Calculated properties

O5Rb8 (C2/m) / r²SCAN+rVV10 / E_form -1.02 eV atom⁻¹
Ca3ZnIn3Ge2 (P-62m) / r²SCAN / absorption cross section per unit volume of a small sphere in water from 400 to 700 nm 13 μm²/μm³ / absorption cross section per unit volume of a small sphere in water from 700 to 1350 nm 3.5 μm²/μm³
Fe5Mn2Ta (I4/mmm) / r²SCAN / Fermi-level DOS including spin-orbit effects 0.64 per eV per atom / binding energy per atom relative to free atoms (SOC included) 4.56 eV atom⁻¹
C4HgN4S4Zn (I-4) / r²SCAN shifted to the HSE06 gap / energy at which direct absorption first reaches 1 per micrometre 3.94 eV / computed optical absorption onset relative to E_g 0.30 eV / energy at which direct absorption first reaches 10 per micrometre 3.98 eV / α_direct at λ = 589 nm 0.00 per μm / photovoltaic efficiency limit of a 0.5 μm film from direct optical transitions 0.0 %
GeSe4Tl2Zn (I-42m) / r²SCAN+rVV10 / normalized first moment of the occupied Ge 4s projected density of states about the VBM -9.62 eV / electron occupation of the 4p subshell per germanium atom 2.3 / electron occupation of the 4p subshell per selenium atom 4.6 / normalized first moment of the occupied Se 4p projected density of states about the VBM -2.40 eV
MoRu3Ga2 (P4/mmm) / r²SCAN / electron occupation of the 4d subshell per molybdenum atom 5.0 / occupied Mo 4d band center relative to the Fermi level -3.33 eV / electron occupation of the 4d subshell per ruthenium atom 7.4 / occupied Ru 4d band center relative to the Fermi level -2.61 eV / electron occupation of the 4s subshell per gallium atom 1.0 / occupied Ga 4s band center relative to the Fermi level -7.64 eV
HoScO3 (Pnma) / HSE06 (remark: 4f levels left out) / computed minimum direct band gap 6.40 eV; vs measured: HoScO3 (Pnma): band gap = 5.95 eV (film, ellipsometry)
Ag2CuPSe4 (I-4) / r²SCAN / effective mass of electrons 0.12 m0
Li5Rh6U (Cmmm) / r²SCAN / ρλ along the worst axis 11.4 ×10⁻¹⁶ Ω m²
CuInScZn (F-43m) / r²SCAN / Cu–In nearest-neighbor distance 2.80 Å / Sc–Cu nearest-neighbor distance 2.80 Å / Sc–Zn nearest-neighbor distance 2.80 Å
Au6In2Y (C2/m) / r²SCAN / volume 19.6 Å³/atom
FeInIrZr (F-43m) / r²SCAN / Fe–In nearest-neighbor distance 2.80 Å / Zr–Fe nearest-neighbor distance 2.80 Å / Zr–Ir nearest-neighbor distance 2.80 Å
AuLa6Ru2 (C2/m) / r²SCAN / ρλ along the worst axis 19.6 ×10⁻¹⁶ Ω m²
YTaGe (P4/nmm) / r²SCAN / magnitude of the Y spin magnetic moment with spin-orbit coupling 0.22 Bohr magnetons / total spin magnetic moment with spin-orbit coupling 0.65 μB per formula unit
TiFe6Al6 (Immm) / r²SCAN (remark: metallic, and in good metals electrons carry most of the heat) / Pugh's ductility index (B/G) 1.42 / longitudinal sound velocity v_L 7.13 km s⁻¹ / S-wave velocity V_S 4.30 km s⁻¹ / v_m 4.75 km s⁻¹ / Θ_D 595 K / minimum lattice thermal conductivity κ_min 1.5 W m⁻¹ K⁻¹
K8Au2OSe (Cmmm) / r²SCAN / bare plasma frequency ω_pl 1.33 eV / rms band velocity at the Fermi level 3.07 ×10⁵ m/s / ρλ 95.5 ×10⁻¹⁶ Ω m² / ω_p,min 0.99 eV / maximum plasma frequency 1.66 eV / ρ × λ (best axis) 55.9 ×10⁻¹⁶ Ω m²
LaZrNi8B2 (P6/mmm) / r²SCAN / volume 12.2 Å³/atom
Bi2Ir3S2 (C2/m) / r²SCAN / volume 21.0 Å³/atom
FeZn (Pmma) / r²SCAN / electron occupation of the 3d subshell per iron atom 6.9 / occupied Fe 3d band center relative to the Fermi level -2.53 eV / electron occupation of the 3d subshell per zinc atom 10 / occupied Zn 3d band center relative to the Fermi level -7.54 eV
Al7Cu2La3 (R-3m) / r²SCAN / Cu–Al nearest-neighbor distance 2.54 Å / shortest Al–Al distance 2.77 Å / La–Cu nearest-neighbor distance 3.26 Å / La–Al nearest-neighbor distance 3.31 Å
RuZr2 (P4/mmm) / r²SCAN / ρλ along the worst axis 21.2 ×10⁻¹⁶ Ω m²
O6PuSr3 (R-3) / HSE06 / computed electronic band gap 2.80 eV
NiPd4 (R-3m) / r²SCAN + spin-orbit coupling / magnetocrystalline anisotropy coefficient 0.92 MJ/m³ / anisotropy energy E_ani 0.41 meV per magnetic atom / anisotropy field 6.4 T / magnetic hardness parameter 2.95 / upper limit of the energy product 26 kJ/m³ / μ₀M_spin 0.36 T
Fe6IrNi (P4/mmm) / r²SCAN / spectral width of the hyperbolic regime 0.00 eV / average imaginary part of the interband relative permittivity (800–2500 nm) 51